PbGa5P4 (No. 160) was studied in SevenNet-0 (machine-learned potential), where its volume equals 22.7 Å³ per atom.
Hg2Zn3S4Se (No. 44) was studied in Stillinger-Weber (force field), where its volume equals 22.4 Å³ per atom.
FeCo2 (P-6m2) (at 12 GPa) was studied in PBEsol (remark: doubtful), where its volume equals 9.7 Å³ per atom.
Within PET-OMat-S (machine-learned potential), Ti4AlGeC2 (No. 187) (+1.2% biaxial strain in the (0001) plane) is found to have a volume of 14.0 Å³ per atom.
Within MACE-MPA-0 (machine-learned potential), Li2CoMn3O8 (No. 166) (+3% uniaxial strain along [11-20]) is found to have a volume of 10.3 Å³ per atom.
Within PBE, bcc aluminum is found to have a volume of 16.8 Å³ per atom. Experiment gives Al (Fm-3m) a volume of 16.41 Å³/atom (diffraction).
Within GFN1-xTB (tight binding), Ge2SiC (No. 187) (at 1.5 GPa) is found to have a volume of 23.3 Å³ per atom.
ordered Ge0.5Si0.5O2 (No. 5) was studied in PBEsol, where its volume equals 15.8 Å³ per atom.
W2Mo2Se7Te (No. 6) (+2% biaxial strain in the (001) plane) was studied in PET-OMAD-S+D3(BJ) (machine-learned potential), where its volume equals 19.8 Å³ per atom.
ordered GaP0.2As0.8 (No. 160) (+1.5% biaxial strain in the (0001) plane) was studied in PBEsol, where its volume equals 22.7 Å³ per atom.
InB7N8 (No. 38) was studied in rev-vdW-DF2, where its volume equals 9.7 Å³ per atom.
Within PBE, Cs4ZrSnI12 (R-3m) (+1.5% biaxial strain in the (11-20) plane) is found to have a volume of 49.4 Å³ per atom.